formula	symmetry	case	functional	volume [Å³/atom]	experiment
Mg1 Te3 Zn2	No. 8	-	DFT-r2SCAN	30.3	-
Ir1 La2 Sn4	No. 38	+2% equibiaxial strain in (010)	DFT-PBEsol	26.6	-
Bi1 K1 O2	No. 15	-	PET-MAD-S 1.6 (machine-learned potential)	19.1	volume = 18.92 Å³/atom (diffraction)
Hf1 O6 Sn1 Sr2	No. 83	at p = 8 GPa	CHGNet 0.3.0+D3(BJ) (machine-learned potential)	13.0	-
Al2 Ni1 Ru1	No. 47	ordered P4/mmm structure with 33% unlike-atom pairs	TPSS	12.7	-
Cr3 O9 Ta1 Tl1	No. 188	-	PBE+U	16.9	-
Ga1 In3 S2 Se2	No. 156	-	PBE+D3(BJ)	26.6	-
WMo3	Pmma	+3.6% uniaxial strain along [001]	DFT-PBEsol	15.7	-
Hf1 Mo2 Re1 S8	No. 156	-	PBE+D3(BJ)	18.2	-
Cd1 Li2 P2 Zn1	No. 160	+1% equibiaxial strain in (0001)	PET-OMAD-S (machine-learned potential)	17.0	-
Be2RuPt	P4/mmm	at 8 GPa	r²SCAN+rVV10	10.5	-
Zr3CN2	Immm	+2% uniaxial strain along [001]	DFT-PBE	12.7	-
Al5 Ga3 N8	No. 8	-1.5% equibiaxial strain in (001)	DFT-PBEsol	10.6	-
NaLaTi2O6	P4/mmm	-	SevenNet-l3i5 (machine-learned potential)	12.0	-
spinel CoNi2S4	-	-1.2% equibiaxial strain in (001)	PET-OMAD-S (machine-learned potential)	13.8	-
Mo2 Sn1 Te8 W1	No. 6	at p = 4 GPa	rev-vdW-DF2	24.6	-